Calculated properties

DFT (PBE) gives cubic PtNiSi (space group F-43m) (pressure: 20 GPa) (remark: without LO-TO splitting) a highest-frequency Γ mode without LO–TO splitting of 318 cm⁻¹.
DFT (PBE) gives hexagonal ZrSiC$_{2}$ (space group P6$_{3}$mc) (remark: without LO-TO splitting) a highest-frequency Γ mode without LO–TO splitting of 809 cm⁻¹.
PET-OMAD-S (machine-learned potential) gives hexagonal AlB$_{2}$ (space group P6/mmm) (+2.25% (10-10) biaxial strain, out-of-plane dimension fixed) (remark: without LO-TO splitting) a highest-frequency Γ mode without LO–TO splitting of 937 cm⁻¹. Experimentally, unstrained AlB2 (hexagonal AlB2-type, P6/mmm) has a highest zone-centre phonon of 980 cm⁻¹ (Raman scattering).
MACE-MPA-0 (machine-learned potential) gives nickeline (NiAs) (-1% (0001) biaxial strain) (remark: without LO-TO splitting) a highest-frequency Γ mode without LO–TO splitting of 271 cm⁻¹.
rev-vdW-DF2 gives rhombohedral Bi$_{2}$O$_{2}$Se (space group R3m) (remark: without LO-TO splitting) a highest-frequency Γ mode without LO–TO splitting of 344 cm⁻¹.
DFT (PBEsol) gives tetragonal Cs$_{2}$SbNbO$_{6}$ (space group P4/mmm) (remark: without LO-TO splitting) a highest-frequency Γ mode without LO–TO splitting of 605 cm⁻¹.
PBE+D3 predicts that Cu2AsBr (space group R3m, No. 160) (remark: without LO-TO splitting) has a highest-frequency Γ mode without LO–TO splitting of 282 cm⁻¹.
DFT (PBEsol) predicts that trigonal SiGe$_{7}$ (space group P3m1) (ε = -4.5% along [0001], all other strain components zero) (remark: without LO-TO splitting) has a highest-frequency Γ mode without LO–TO splitting of 418 cm⁻¹.
GFN1-xTB (tight binding) gives NiAs-type AlP (space group P6$_{3}$/mmc) (+0.5% (0001) biaxial strain) (remark: without LO-TO splitting) a highest-frequency Γ mode without LO–TO splitting of 273 cm⁻¹.
DFT (PBEsol) gives AlInGa2O6 (space group P-3m1) (remark: without LO-TO splitting) a highest-frequency Γ mode without LO–TO splitting of 677 cm⁻¹.
DFT (r2SCAN) predicts that ThZn2 (space group P6/mmm) (+2.4% shear strain between [1-100] and [11-20]) (remark: without LO-TO splitting) has a highest-frequency Γ mode without LO–TO splitting of 198 cm⁻¹.
DFT (PBEsol) predicts that monoclinic MgSiO$_{3}$ (space group Cm) (remark: without LO-TO splitting) has a highest-frequency Γ mode without LO–TO splitting of 950 cm⁻¹. As measured, MgSiO3 (R-3) has a highest zone-centre phonon of 802 cm⁻¹ (powder, 293 K, Raman spectroscopy).
DFT (PBE) gives CsCl-type CsAu (remark: without LO-TO splitting) a highest-frequency Γ mode without LO–TO splitting of 47 cm⁻¹.
MACE-MPA-0 (machine-learned potential) gives trigonal BeZnS$_{2}$ (space group P3m1) (remark: without LO-TO splitting) a highest-frequency Γ mode without LO–TO splitting of 517 cm⁻¹.
PET-OMat-S (machine-learned potential) predicts that tetragonal Au$_{4}$Al$_{5}$Zn$_{3}$ (space group P-42m) (remark: without LO-TO splitting) has a highest-frequency Γ mode without LO–TO splitting of 287 cm⁻¹.
DFT (PBEsol) gives anatase TiO$_{2}$ (pressure: 4 GPa) (remark: without LO-TO splitting) a highest-frequency Γ mode without LO–TO splitting of 636 cm⁻¹. When TiO2 (anatase, I41/amd) at ambient pressure is measured, the highest zone-centre phonon is 639 cm⁻¹ (powder, Raman).
DFT (PBE) gives trigonal InScAl$_{2}$N$_{4}$ (space group P3m1) (remark: without LO-TO splitting) a highest-frequency Γ mode without LO–TO splitting of 736 cm⁻¹.
SevenNet-l3i5 (machine-learned potential) gives Pb2ZrTiO6 (space group Amm2) (remark: without LO-TO splitting) a highest-frequency Γ mode without LO–TO splitting of 776 cm⁻¹.
MACE-MPA-0 (machine-learned potential) predicts that Pd4Bi3Sb (space group P-6m2) (remark: without LO-TO splitting) has a highest-frequency Γ mode without LO–TO splitting of 161 cm⁻¹.
PBE+D3 gives trigonal In$_{3}$AlPAs$_{3}$ (space group P3m1) (remark: without LO-TO splitting) a highest-frequency Γ mode without LO–TO splitting of 409 cm⁻¹.
PET-MAD-S 1.6 (machine-learned potential) predicts that trigonal InAsAl$_{2}$P$_{4}$ (space group P3m1) (remark: without LO-TO splitting) has a highest-frequency Γ mode without LO–TO splitting of 429 cm⁻¹.
MACE-MPA-0+D3(BJ) (machine-learned potential) gives Al4TeSeS2 (space group P3m1) (remark: without LO-TO splitting) a highest-frequency Γ mode without LO–TO splitting of 402 cm⁻¹.
MACE-MPA-0 (machine-learned potential) gives orthorhombic TiZr$_{2}$SiO$_{8}$ (space group Cmm2) (remark: without LO-TO splitting) a highest-frequency Γ mode without LO–TO splitting of 787 cm⁻¹.
DFT (PBE) gives Al3SbAs2 (space group P3m1) (-1.5% biaxial strain in the (0001) plane) (remark: without LO-TO splitting) a highest-frequency Γ mode without LO–TO splitting of 365 cm⁻¹.